gunningite (H2ZnSO5), neutral Zn on the S site (Zn_S), cell size N_atoms = 36
functional: HSE06
calculated largest energy gap near the Fermi level: 2.905 eV
calculated E_gap (HOMO-LUMO): 2.582 eV
total spin moment m_s of the cell: 4 μB
largest atomic spin magnetic moment: 0.774 μB

PbS (P21/m), Au dopant on a Pb site (Au_Pb) (6-fold site), 1 out of 16
functional: MS0
calculated largest energy gap near the Fermi level: 0.969 eV
calculated E_gap (HOMO-LUMO): 0.000 eV
expt.: PbS (phase not stated): band gap = 0.4 eV (298 K, depends on assumed effective masses, p-n junction measurements)

alpha-TeO2 (P41212), Li dopant on a Te site (Li_Te), x_Li = 25%
functional: LDA
calculated largest energy gap near the Fermi level: 0.569 eV
calculated E_gap (HOMO-LUMO): 0.000 eV
expt.: undoped TeO2 (α, P41212): optical gap = 3.75 eV

AlCrIn2O6 (R3)
functional: r²SCAN
calculated largest energy gap near the Fermi level: 1.882 eV
calculated E_gap (HOMO-LUMO): 1.882 eV

two-layer pseudowollastonite (CaSiO3) (C2/c)
functional: DD-r2SCANH
calculated largest energy gap near the Fermi level: 8.650 eV
calculated E_gap (HOMO-LUMO): 8.650 eV

ScRa2SbO6 (Fm-3m), Se dopant on an O site (Se_O), x_Se = 4.17%
functional: r²SCAN
calculated largest energy gap near the Fermi level: 2.824 eV
calculated E_gap (HOMO-LUMO): 2.824 eV

HfSn2GeO8 (Cmmm), neutral Sn vacancy, 24-atom cell
functional: HISS
remark: doubtful
calculated largest energy gap near the Fermi level: 2.042 eV

Mg2VI6 (P-1), S substituting for I (next to 3 Mg), 1 in 24
functional: HSE06+D3(BJ)
remark: doubtful
calculated largest energy gap near the Fermi level: 1.228 eV

Ag3PSe4 (I-42m), Pb dopant on an Ag site (Pb_Ag) (site 1 of 2), 1 out of 12
functional: HSE06
calculated largest energy gap near the Fermi level: 0.736 eV
calculated E_gap (HOMO-LUMO): 0.000 eV

ZnHg2Cd3S6 (P3m1)
functional: DD-r2SCANH
calculated largest energy gap near the Fermi level: 1.563 eV
calculated E_gap (HOMO-LUMO): 1.563 eV

La3SO3 (R-3), neutral missing S atom (V_S), cell size N_atoms = 28
functional: HSE06
calculated largest energy gap near the Fermi level: 2.778 eV
calculated E_gap (HOMO-LUMO): 0.733 eV

delafossite CuYO2 (R-3m), Bi dopant on a Cu site (Bi_Cu), 1 out of 13
functional: HSE06
calculated largest energy gap near the Fermi level: 1.448 eV
calculated E_gap (HOMO-LUMO): 1.375 eV
total spin moment m_s of the cell: 2 μB
expt.: undoped CuYO2 (phase not stated): optical gap = 3.5 eV

ZnCu2SiSe3Te (Cm)
functional: HSE06
calculated largest energy gap near the Fermi level: 1.354 eV
calculated E_gap (HOMO-LUMO): 1.354 eV

SnSrO3 (Imma)
functional: HSEsol
calculated largest energy gap near the Fermi level: 3.384 eV
calculated E_gap (HOMO-LUMO): 3.384 eV
expt.: SnSrO3 (Pnma): band gap = 3.9 eV (powder, 295 K, UV-Vis-NIR reflectance)

Cs2RbFeF6 (Fm-3m), Cd substituting for Fe, 1 in 4
functional: r²SCAN
remark: doubtful: the moment doesn't fit the electron count, so bands are partly filled on this k-mesh
calculated largest energy gap near the Fermi level: 2.228 eV
calculated E_gap (HOMO-LUMO): 0.000 eV

bridgmanite (MgSiO3), Na dopant on a Mg site (Na_Mg), 1 out of 8
functional: LDA
remark: doubtful: the moment doesn't fit the electron count, so bands are partly filled on this k-mesh
calculated largest energy gap near the Fermi level: 5.830 eV
calculated E_gap (HOMO-LUMO): 0.000 eV
expt.: undoped MgSiO3 (enstatite, Pbca): band gap = 8.8 eV (300 K, normal-incidence specular reflectance)

Bi2Si3O9 (P63/m)
functional: M05
calculated largest energy gap near the Fermi level: 6.037 eV
calculated E_gap (HOMO-LUMO): 6.037 eV

chalcopyrite AlCuTe2
functional: PBEsol
calculated largest energy gap near the Fermi level: 1.142 eV
calculated E_gap (HOMO-LUMO): 1.142 eV
expt.: band gap = 2.06 eV

CoBaNaH6 (F-43m)
functional: mTASK
calculated largest energy gap near the Fermi level: 3.476 eV
calculated E_gap (HOMO-LUMO): 3.476 eV

GeBi2Te4 (R-3m), P dopant on a Bi site (P_Bi), 1 out of 8
functional: PBEsol
calculated largest energy gap near the Fermi level: 0.445 eV
calculated E_gap (HOMO-LUMO): 0.445 eV
expt.: undoped GeBi2Te4 (R-3m): band gap = 0.18 eV

ordered Cd0.75Hg0.25Se (Pm), neutral missing Hg atom (V_Hg), cell size N_atoms = 32
functional: HSE06
remark: doubtful: the moment doesn't fit the electron count, so bands are partly filled on this k-mesh
calculated largest energy gap near the Fermi level: 1.065 eV
calculated E_gap (HOMO-LUMO): 0.000 eV
total spin moment m_s of the cell: 1.25 μB
largest atomic spin magnetic moment: 0.224 μB

K2PbZrSe4 (P2/m), neutral Pb vacancy, 32-atom cell
functional: r²SCAN
calculated largest energy gap near the Fermi level: 0.807 eV
calculated E_gap (HOMO-LUMO): 0.179 eV

ordered Mg0.5Zn0.5Se (Pmn21), Al dopant on a Zn site (Al_Zn), x_Al = 12.5%
functional: HSE06
calculated largest energy gap near the Fermi level: 2.796 eV
calculated E_gap (HOMO-LUMO): 0.000 eV

SbSBr (Pnma), neutral S on the Sb site (S_Sb), cell size N_atoms = 24
functional: HSE06+D3(BJ)
remark: doubtful
calculated largest energy gap near the Fermi level: 0.813 eV
expt.: undoped SbSBr (SbSI type, Pnma): band gap = 2.22 eV

InGa3Sb4 (R3m)
functional: HSE06
calculated largest energy gap near the Fermi level: 0.353 eV
calculated E_gap (HOMO-LUMO): 0.353 eV
expt.: Ga0.75In0.25Sb (alloy, F-43m): band gap = 0.5 eV (polycrystal, 300 K, electrical and optical)

ordered In0.75Al0.25P0.625As0.375 (P1), neutral missing P atom (V_P) (site 3 of 5), cell size N_atoms = 32
functional: HSE06
calculated largest energy gap near the Fermi level: 0.658 eV
calculated E_gap (HOMO-LUMO): 0.000 eV

BiYK2S4 (P2/m)
functional: PBEsol
calculated largest energy gap near the Fermi level: 2.121 eV
calculated E_gap (HOMO-LUMO): 2.121 eV

ordered ZnCl1.5Br0.5 (Pmm2), S dopant on a Cl site (S_Cl) (site 3 of 3), 1 out of 12
functional: r2SCAN+D3(BJ)
calculated largest energy gap near the Fermi level: 2.612 eV
calculated E_gap (HOMO-LUMO): 1.036 eV

delafossite CuGaO2 (R-3m), Pd substituting for Cu, 14.3% Pd
functional: PBEsol
remark: doubtful: the moment doesn't fit the electron count, so bands are partly filled on this k-mesh
calculated largest energy gap near the Fermi level: 0.356 eV
calculated E_gap (HOMO-LUMO): 0.000 eV
expt.: undoped CuGaO2 (R-3m): band gap = 2.55 eV (powder, optical absorption)

ordered Sc0.75In0.25N (Cmmm)
functional: HSE06
calculated largest energy gap near the Fermi level: 1.789 eV
calculated E_gap (HOMO-LUMO): 1.789 eV

LuSeO3F (P21/m), Br dopant on an O site (Br_O) (3-fold site), 1 out of 12
functional: HISS
calculated largest energy gap near the Fermi level: 3.080 eV
calculated E_gap (HOMO-LUMO): 3.080 eV
total spin moment m_s of the cell: 1 μB

ordered Cd0.5Zn1.5SnO4 (R-3m), neutral Li in an interstitial position (Li_i), cell size N_atoms = 28
functional: HSE06
calculated largest energy gap near the Fermi level: 1.585 eV
calculated E_gap (HOMO-LUMO): 0.000 eV